Computed values

optB88-vdW predicts that NiSn [P63/mmc] (in the unit cell of IrSn) has a calculated Eg of 0.0 eV. r²SCAN predicts that HfSSe [P3m1] (biaxial ε∥ = -0.8%, (0001) plane) has a calculated Eg of 0.5 eV. HSE predicts that SrGaH5 [F-43m] (in the unit cell of BaGaH5) has a calculated Eg of 3.8 eV. HISS gives Ta3NbHf2C6 [P3m1] a calculated Eg of 0.0 eV. HSE gives Cd3MgSe2Te2 [P3m1] a calculated Eg of 1.4 eV. DD-r2SCANH gives Sn2ZrSiO6 [R3] a calculated Eg of 3.6 eV. HSE gives Heusler Co2MnGa [Fm-3m] (biaxial ε∥ = +1%, (111) plane) a calculated Eg of 0.0 eV. In the lab, unstrained Co2MnGa (L2_1 full Heusler, Fm-3m) shows a band gap of 0 eV (metallic, no gap). r²SCAN predicts that BaCaAuAs [F-43m] (in the unit cell of BaCaAuSb) has a calculated Eg of 0.8 eV. HISS+SOC gives GeSi3 [P3m1] a calculated Eg of 1.0 eV. HSE predicts that Sn5GeSi3C3 [P31m] has a calculated Eg of 0.0 eV. vdW-DF3-opt1 predicts that cubic PbTiO3 [Pm-3m] has a calculated Eg of 1.7 eV. DD-RSH-CAM gives Rb2H2Te [C2/c] (-0.8% biaxial strain in the (100) plane) a calculated Eg of 4.9 eV. evGW0@r2SCAN predicts that anatase titanium(IV) oxide [I41/amd] has a calculated Eg of 4.0 eV. Experimentally, TiO2 (I41/amd) has a band gap of 3.2 eV (anatase, bulk). AM05 gives ordered WS1.5Te0.5 [Imm2] a calculated Eg of 0.4 eV. HSE predicts that In5AlN3As3 [P3m1] has a calculated Eg of 0.0 eV. r2SCAN+D3(BJ)-ATM predicts that aluminum monophosphide (AlP) [P42/mnm] (biaxial ε∥ = -3%, (100) plane) has a calculated Eg of 2.1 eV. Experiment gives unstrained AlP (zincblende, F-43m) a band gap of 2.43 eV (300 K, indirect). HSE gives Ac2NTeI [C2/m] a calculated Eg of 1.5 eV. optB88-vdW predicts that ZrSe [P63/mmc] has a calculated Eg of 0.0 eV. DFT-LDA gives Au2CuAgIn8 [I4/mmm] a calculated Eg of 0.0 eV. HISS predicts that HfPt2 [I4/mmm] has a calculated Eg of 0.0 eV. SCAN predicts that ZrTaAg [P4/nmm] has a calculated Eg of 0.0 eV. GGA-PBEsol predicts that Ag2HgGeTe4 [I-42m] (in the unit cell of Ag2HgSnTe4) has a calculated Eg of 0.0 eV. r2SCAN0 predicts that ordered Ga0.5Al0.5N [P3m1] (in the unit cell of InAlN2) has a calculated Eg of 3.8 eV. GW (G0W0 from r2SCAN) predicts that 3R-molybdenum(IV) telluride (biaxial ε∥ = -1.5%, (0001) plane) has a calculated Eg of 1.2 eV. Measurements on unstrained MoTe2 (2H, P63/mmc) find a band gap of 0.88 eV (300 K, infrared measurement at ambient conditions). BEEF-vdW gives CdSnAsSb [R3m] a calculated Eg of 0.0 eV. HISS gives Cu2HgSnTeSe3 [Cm] a calculated Eg of 0.6 eV. r2SCAN+D3(BJ) predicts that PbCdBr2I2 [C2/m] (shear strain of +1.12% between the [010] and [001] directions) has a calculated Eg of 2.9 eV. GW (G0W0 from r2SCAN) gives Al3P2Sb [I-4m2] (+1% strain applied along the [001] axis) a calculated Eg of 1.7 eV. PBEsol+D3(BJ) predicts that CaAl2Te4 [I422] (on the lattice of SrAl2Te4) has a calculated Eg of 1.2 eV. HSE gives Fe2Pd3Cu [P4/mmm] (on the lattice of Fe2Pd3Au) a calculated Eg of 0.0 eV. DFT-LDA gives Au5Al [P4/mmm] (in the unit cell of Pt5Al) a calculated Eg of 0.0 eV. rVV10 predicts that H5NCl2 [Imm2] (at 4 gigapascals) has a calculated Eg of 5.6 eV.